Simulation summary

## W2Ru3Co3 (No. 187)
r²SCAN results
lattice constant a: 5.312 Å
lattice constant c: 4.187 Å

## Ta3B2 (No. 127), substitutional vanadium impurity at the Ta site (12-fold site), 1 in 18
r²SCAN results
lattice constant a: 6.153 Å
lattice constant c: 3.279 Å
mean distance from the doped site to its 12 nearest neighbours: 2.675 Å
change in volume per atom: -1.194 %

## Ge2Si5 (No. 12), substitutional Sn impurity at the Si site (site 3 of 5), 1 in 30
r²SCAN results
lattice constant a: 17.03 Å
lattice constant b: 3.916 Å
lattice constant c: 9.564 Å
mean distance from the doped site to its 4 nearest neighbours: 2.555 Å
change in volume per atom: 1.417 %

## ZrFe10Si2 (No. 12)
r²SCAN results
lattice constant a: 9.515 Å
lattice constant b: 8.307 Å
lattice constant c: 4.742 Å

## Ca2MnPd3As4 (No. 115), substitutional Cd impurity at the Ca site, 1 in 8
r²SCAN results
lattice constant a: 4.171 Å
lattice constant c: 10.95 Å
mean distance from the doped site to its 16 nearest neighbours: 3.294 Å
change in volume per atom: -0.718 %

## Y6PtIn2 (No. 189), substitutional Hf impurity at the Y site (14-fold site), 1 in 18
r²SCAN results
lattice constant a: 8.629 Å
lattice constant c: 3.907 Å
mean distance from the doped site to its 2 nearest neighbours: 2.626 Å
change in volume per atom: -1.153 %

## SbSBr (No. 62)
r2SCAN+D3(BJ) results
lattice constant a: 8.345 Å
lattice constant b: 3.948 Å
lattice constant c: 9.794 Å
observed: a = 8.2, b = 3.95, c = 9.7 Å (diffraction, on the paper's own axes)

## HfTaS2Se2 (No. 156), substitutional Te impurity at the S site (next to 3 Hf), 1 in 8
r2SCAN+D3(BJ) results
lattice constant a: 3.579 Å
lattice constant c: 12.36 Å
mean distance from the doped site to its 3 nearest neighbours: 2.840 Å
change in volume per atom: 3.149 %

## RbK2LaI6 (No. 146)
r²SCAN results
lattice constant a: 8.792 Å
lattice constant c: 23.11 Å

## Ag3AsS4 (No. 31), substitutional Br impurity at the S site (site 1 of 3), 1 in 16
HSE results
lattice constant a: 7.915 Å
lattice constant b: 7.130 Å
lattice constant c: 6.665 Å
mean distance from the doped site to its 4 nearest neighbours: 2.799 Å
change in volume per atom: 1.912 %

## YIrSn (No. 62), substitutional Pd impurity at the Ir site, 1 in 8
r²SCAN results
lattice constant a: 7.045 Å
lattice constant b: 4.552 Å
lattice constant c: 7.977 Å
mean distance from the doped site to its 9 nearest neighbours: 2.976 Å
change in volume per atom: 0.546 %

## GaBPSb (Cm), Se substituting for P (next to 1 B), 1 in 6
r²SCAN results
lattice constant a: 19.49 Å
lattice constant b: 3.796 Å
lattice constant c: 6.675 Å
mean distance from the doped site to its nearest neighbour: 2.117 Å
change in volume per atom: 1.686 %

## Ag2ZnGeTe4 (No. 82), substitutional Bi impurity at the Te site, 1 in 16
r²SCAN results
lattice constant a: 6.334 Å
lattice constant c: 12.22 Å
mean distance from the doped site to its 4 nearest neighbours: 2.769 Å
change in volume per atom: 0.297 %

## LaVOSe2 (C2/m)
r²SCAN results
lattice constant a: 11.75 Å
lattice constant b: 3.889 Å
lattice constant c: 8.490 Å
density: 6.228 g/cm³
mean distance to the nearest neighbour: 2.367 Å
β of the conventional cell: 90.09 °
observed: a = 11.711, b = 3.886, c = 8.436 Å (single crystal, single-crystal X-ray diffraction, on the paper's own axes)

## SrMgIrGe2 (No. 119), substitutional Sb impurity at the Ge site, 1 in 10
r²SCAN results
lattice constant a: 4.264 Å
lattice constant c: 11.32 Å
mean distance from the doped site to its 5 nearest neighbours: 2.763 Å
change in volume per atom: 1.944 %

## Pd7Au3Zn2 (No. 69), substitutional Al impurity at the Zn site, 1 in 6
r²SCAN results
lattice constant a: 5.688 Å
lattice constant b: 7.518 Å
lattice constant c: 17.20 Å
mean distance from the doped site to its 12 nearest neighbours: 2.770 Å
change in volume per atom: 0.047 %

## RhCo (No. 156)
r²SCAN results
lattice constant a: 2.631 Å
lattice constant c: 29.17 Å

## ScNi4Ga (No. 216)
r²SCAN results
lattice constant a: 6.703 Å

## ε-InSe (No. 187), substitutional Pt impurity at the Se site (site 1 of 2), 1 in 16
r2SCAN+rVV10 results
lattice constant a: 4.015 Å
lattice constant c: 16.25 Å
mean distance from the doped site to its 3 nearest neighbours: 2.642 Å
change in volume per atom: -3.739 %

## BeSnPAs (Cc), Al substituting for Be, 1 in 8
r²SCAN results
lattice constant a: 7.852 Å
lattice constant b: 7.883 Å
lattice constant c: 6.758 Å
mean distance from the doped site to its 4 nearest neighbours: 2.399 Å
change in volume per atom: 1.855 %

## MgCdSSe (No. 156), substitutional Sb impurity at the S site (site 3 of 3), 1 in 9
HSE results
lattice constant a: 4.243 Å
lattice constant c: 20.39 Å
mean distance from the doped site to its 4 nearest neighbours: 2.816 Å
change in volume per atom: 2.294 %

## Mo3RuN4 (No. 187)
r²SCAN results
lattice constant a: 2.856 Å
lattice constant c: 22.55 Å

## Cs2SrZn2Se4 (No. 12)
HSE results
lattice constant a: 16.59 Å
lattice constant b: 4.293 Å
lattice constant c: 8.541 Å
density: 4.644 g/cm³
mean distance to the nearest neighbour: 2.783 Å
β of the conventional cell: 109.9 °

## M'-GdTaO4, substitutional Mo impurity at the Ta site, 12.5% Mo
GGA-PBEsol results
lattice constant a: 5.146 Å
lattice constant b: 5.473 Å
lattice constant c: 5.326 Å
mean distance from the doped site to its 6 nearest neighbours: 2.006 Å
change in volume per atom: -0.168 %

## InAlPSb (R3m)
r²SCAN results
lattice constant a: 4.238 Å
lattice constant c: 42.19 Å

## IrBiO4 (P21/c)
r²SCAN results
lattice constant a: 7.516 Å
lattice constant b: 5.477 Å
lattice constant c: 7.425 Å
density: 10.25 g/cm³
mean distance to the nearest neighbour: 2.003 Å
β of the conventional cell: 99.47 °

## WMo2Ru5 (No. 42)
GGA-PBEsol results
lattice constant a: 5.498 Å
lattice constant b: 8.759 Å
lattice constant c: 9.377 Å
density: 12.96 g/cm³
mean distance to the nearest neighbour: 2.630 Å
mean distance from Mo to its 12 nearest neighbours: 2.716 Å

## Mn4FePt3 (No. 47)
GGA-PBEsol results
lattice constant a: 3.223 Å
lattice constant b: 4.115 Å
lattice constant c: 8.179 Å
density: 13.18 g/cm³
mean distance to the nearest neighbour: 2.561 Å
mean distance from Fe to its 14 nearest neighbours: 2.747 Å

## Hf5Co2Pt (No. 69), substitutional Ag impurity at the Pt site, 1 in 4
r²SCAN results
lattice constant a: 10.05 Å
lattice constant b: 10.08 Å
lattice constant c: 11.44 Å
mean distance from the doped site to its 10 nearest neighbours: 3.006 Å
change in volume per atom: 0.716 %

## rutile GeO2 (P42/mnm), Br substituting for O, 1 in 16
r²SCAN results
lattice constant a: 4.707 Å
lattice constant c: 2.917 Å
mean distance from the doped site to its 3 nearest neighbours: 2.425 Å
change in volume per atom: 15.01 %

## TaMnIr2 (P4/mmm)
GGA-PBEsol results
lattice constant a: 3.870 Å
lattice constant c: 3.768 Å

## PtPd4Ni4 (No. 139)
r²SCAN results
lattice constant a: 8.073 Å
lattice constant c: 3.658 Å